Computed values

| crystal | symmetry | case | measured | functional | remark | volume [Å³/atom] |
|---|---|---|---|---|---|---|
| LaLuAl2O6 (lanthanum lutetium aluminum oxide) | P-3m1 | - | - | r2SCAN | - | 12 |
| WO3 | Pm-3m | +1% uniaxial strain along [001] | unstrained WO3 (P21/c): volume 13.22 Å³/atom (diffraction) | MACE-MPA-0 (machine-learned potential) | - | 15 |
| HfCo4Al8 | I4/mmm | +1.5% biaxial strain in the (110) plane | - | PBEsol | - | 14 |
| Hf5SiN8 | R-3m | under 10 GPa | - | MACE-MPA-0 (machine-learned potential) | - | 12 |
| wurtzite SiGe | P63mc | at 2 GPa | - | LDA | - | 20 |
| ordered Sc0.5Ga0.5N | P4/mmm | ε_biax = +1.5% in the (001) plane | - | PET-OMat-S (machine-learned potential) | - | 11 |
| Mg3Zn5SSe7 | Pm | +1.5% biaxial strain in the (010) plane | - | PET-OMat-S (machine-learned potential) | - | 25 |
| PtPd3Si4 (platinum palladium silicide) | Amm2 | - | - | PBE | - | 15 |
| SiC3 | Imm2 | uniaxial strain ε = +2% along [100] | - | Tersoff (force field) | doubtful: it relaxed to a cell whose proportions differ from the given one's by over 8% | 9 |
| CuZnO2 (copper zinc oxide) | P4/nmm | - | - | PBEsol | - | 13 |
| ordered Hg0.6Zn0.4Se0.2Te0.8 | R3m | ε_biax = -1.5% in the (0001) plane | - | PET-OMAD-S+D3(BJ) (machine-learned potential) | - | 29 |
| SrGa2Se4 (strontium selenogallate) | Cccm | - | - | PBEsol | - | 26 |
| Pb3SnZr2O9 (lead tin zirconium oxide) | Cmmm | under 12 GPa | - | revTPSS | - | 13 |
| Mg3SbBi | P3m1 | - | - | r2SCAN | - | 27 |
| AlSc2N3 (aluminum scandium nitride) | Immm | uniaxial strain ε = +1% along [001] | - | PBE | - | 11 |
| W3Nb3Al2C4 (tungsten niobium aluminum carbide) | P3m1 | - | - | r2SCAN | - | 13 |
| Sr5Cd4Al intermetallic | P4/mmm | - | - | PBE+rVV10L | - | 32 |
| V4N (vanadium nitride) | Pm-3m | - | - | SevenNet-0 (machine-learned potential) | - | 12 |
| epsilon-lutetium sulfide | - | uniaxial strain ε = +2% along [11-20] | - | SevenNet-0 (machine-learned potential) | - | 24 |
| Pb6SnS7 | R-3 | -2% uniaxial strain along [11-20] | - | PBEsol | - | 25 |
| Li2NiHfS4 (lithium nickel hafnium sulfide) | P2/m | - | - | PBE | - | 17 |
| TiMoN2 (titanium molybdenum nitride) | P-3m1 | under 7.5 GPa | - | r2SCAN | - | 10 |
| TlAuO (thallium gold oxide) | Cmme | - | - | PBEsol | - | 22 |
| Tm2Mn3Rh9As7 (thulium manganese rhodium arsenide) | P-6 | - | - | PBE | - | 16 |